{"formula": "CMoN₂Ta₂", "sg": "P-6m2", "xc": "DFT-PBE", "calculated band gap [eV]": 0.00}
{"formula": "CGe₃", "sg": "P2/m", "case": "(001) in-plane biaxial strain of +2.4%", "xc": "DFT-PBE", "density of states within about 0.2 eV of the Fermi level [states/eV per atom]": 0.173, "energy relative to the unstrained cell [meV/atom]": 9.293, "mean in-plane stress, positive in tension [GPa]": 3.317}
{"formula": "WCrB8", "sg": "C2/m", "case": "-4.5% biaxial strain in the (100) plane", "xc": "DFT (LDA)", "density of states within about 0.2 eV of the Fermi level [states/eV per atom]": 0.102}
{"formula": "ordered Mg₀.₂₅Zn₀.₇₅O", "sg": "P3m1", "case": "(11-20) in-plane biaxial strain of -2.4%", "xc": "PBEsol+U", "calculated smallest direct gap [eV]": 1.705, "experiment": "Mg0.25Zn0.75O (alloy, wurtzite, P63mc): band gap 3.8 eV (film, 300 K, optical absorption)"}
{"formula": "ordered Ga₀.₈Al₀.₂P₀.₄As₀.₆", "sg": "R3m", "case": "(0001) in-plane biaxial strain of -0.75%", "xc": "DFT-PBEsol", "energy relative to the unstrained cell [meV/atom]": 1.487, "mean in-plane stress, positive in tension [GPa]": -1.334}
{"formula": "HfO₅W", "sg": "Pmn2₁", "case": "-1% [100] uniaxial strain", "xc": "DFT-PBEsol", "energy relative to the unstrained cell [meV/atom]": 1.203, "uniaxial stress, positive in tension [GPa]": -2.570}
{"formula": "Se", "sg": "Pm-3m", "xc": "DFT (LDA)", "remark": "doubtful: it includes the strain energy of another functional's geometry", "energy relative to the P3121 structure [meV/atom]": 60.49}
{"formula": "Cl₄Ti", "sg": "P2/c", "xc": "PBE+D3(BJ)", "remark": "doubtful", "hole mass (harmonic mean over directions) [m_e]": 1.322}
{"formula": "MgMnTe2", "sg": "P-3m1", "xc": "PET-OMat-S (machine-learned potential)", "remark": "not the ground state", "energy of formation [eV per atom]": -0.46}
{"formula": "NbO₄V", "sg": "Pmn2₁", "case": "uniaxially strained by +2.25% along [010], zero transverse strain", "xc": "DFT-PBEsol", "mean distance to the nearest neighbour [Å]": 1.924, "shortest distance from Nb to its first shell of neighbours [Å]": 1.866, "longest distance from Nb to its first shell of neighbours [Å]": 2.210}
{"formula": "HfO₄Sn", "sg": "I4₁/a", "xc": "DFT-PBEsol", "remark": "doubtful", "hole mass (harmonic mean over directions) [m_e]": 2.035}
{"formula": "ordered Sn₀.₅Ge₀.₅", "sg": "P6₃/mmc", "xc": "DFT-PBEsol", "density of states within about 0.2 eV of the Fermi level [states/eV per atom]": 0.488, "mean Fermi velocity [10⁵ m/s]": 10.09, "energy relative to the I-4m2 structure [meV/atom]": 42.33}
{"formula": "IrRuSi₄", "sg": "P4/mmm", "xc": "PET-OMat-S (machine-learned potential)", "remark": "doubtful: it relaxed to a cell whose proportions differ from the given one's by over 8%", "volume [Å³ per atom]": 15.6}
{"formula": "ordered In₀.₂₅Ga₀.₇₅Sb", "sg": "Amm2", "case": "2 GPa", "xc": "DFT-r2SCAN", "longest distance from In to its first shell of neighbours [Å]": 2.758, "change in volume [%]": -3.671}
{"formula": "ordered SnSe₀.₅Te₀.₅", "sg": "R-3m", "case": "keeping the Pb₂SeTe lattice", "xc": "PET-OMAD-S (machine-learned potential)", "remark": "without LO-TO splitting", "top optical phonon [cm⁻¹]": 108}
{"formula": "matlockite-type SrFCl", "sg": "P4/nmm", "xc": "DFT-r2SCAN", "hole mass (harmonic mean over directions) [m_e]": 1.562}
{"formula": "B2 RhAl", "sg": "Pm-3m", "xc": "DFT-PBEsol", "energy of formation [eV per atom]": -1.09, "experiment": "formation enthalpy -212.7 kJ/mol, or -1.102 eV/atom (powder, direct synthesis calorimetry)"}
{"formula": "MgO₂Sn", "sg": "R-3m", "xc": "DFT-PBEsol", "volume [Å³ per atom]": 12.5}
{"formula": "C15 CaPd₂", "xc": "DFT-r2SCAN", "Poisson's ratio (Hill average)": 0.331, "longitudinal speed of sound in a polycrystal [km/s]": 4.616, "transverse speed of sound in a polycrystal [km/s]": 2.323, "elastic Debye temperature [K]": 291.2}
{"formula": "Au₂Hf", "sg": "I4/mmm", "xc": "DFT-PBE", "density of states within about 0.2 eV of the Fermi level [states/eV per atom]": 0.514, "mean Fermi velocity [10⁵ m/s]": 3.064}
{"formula": "NiPd", "sg": "R-3m", "case": "(0001) in-plane biaxial strain of -0.75%", "xc": "SevenNet-0 (machine-learned potential)", "energy relative to the unstrained cell [meV/atom]": 1.314, "mean in-plane stress, positive in tension [GPa]": -2.141}
{"formula": "Ba2Sb2O5", "sg": "P21/c", "case": "+2% biaxial strain in the (001) plane, other dimensions held", "xc": "PBEsol+D3(BJ)", "remark": "doubtful", "hole mass (harmonic mean over directions) [m_e]": 1.355}
{"formula": "Al₃La₂O₉Y", "sg": "Cmmm", "case": "(001) in-plane biaxial strain of +2.4%", "xc": "DFT-PBE", "lattice constant a [Å]": 5.476, "lattice constant b [Å]": 16.41, "lattice constant c [Å]": 3.716, "density [g/cm³]": 5.885, "mean distance to the nearest neighbour [Å]": 2.053, "shortest distance from La to its first shell of neighbours [Å]": 2.693}
{"formula": "ordered ZnS₀.₅Se₀.₅", "sg": "P-4m2", "xc": "Stillinger-Weber (force field)", "volume [Å³ per atom]": 21.5}
{"formula": "CoTi", "sg": "R-3m", "xc": "DFT-PBE", "energy of formation [eV per atom]": -0.08, "experiment": "CoTi (Pm-3m): formation enthalpy -82.6 kJ/mol, or -0.428 eV/atom (298 K, direct synthesis calorimetry)"}
{"formula": "AgCo₂Ni₂", "sg": "R-3m", "xc": "RPBE", "remark": "doubtful: it includes the strain energy of another functional's geometry", "energy of formation [eV per atom]": 0.28}
{"formula": "VW", "sg": "Cmmm", "case": "-4.5% biaxial strain in the (001) plane", "xc": "DFT-PBE", "lattice constant a [Å]": 2.958, "lattice constant b [Å]": 4.251, "lattice constant c [Å]": 4.513, "density [g/cm³]": 13.74, "mean distance to the nearest neighbour [Å]": 2.589, "shortest distance from W to its first shell of neighbours [Å]": 2.589}
{"formula": "Bi₂ClP", "sg": "P3m1", "xc": "MACE-MPA-0 (machine-learned potential)", "remark": "doubtful: it includes the strain energy of another functional's geometry", "energy of formation [eV per atom]": -0.19}
{"formula": "C₂NbSc", "sg": "R-3m", "case": "+1% (0001) biaxial strain, out-of-plane dimension fixed", "xc": "DFT-PBEsol", "mean distance to the nearest neighbour [Å]": 2.250, "shortest distance from C to its first shell of neighbours [Å]": 2.228, "longest distance from C to its first shell of neighbours [Å]": 2.316}
{"formula": "ordered Cd₀.₅Zn₀.₅O", "sg": "P3m1", "xc": "MACE-MPA-0 (machine-learned potential)", "volume [Å³ per atom]": 14.6}
{"formula": "CaMoO₆Sn", "sg": "P312", "xc": "SevenNet-0 (machine-learned potential)", "volume [Å³ per atom]": 13.8}
{"formula": "Co₂Fe₄NiPt", "sg": "C2/m", "case": "(001) in-plane biaxial strain of -1%", "xc": "DFT-PBE", "volume [Å³ per atom]": 11.9}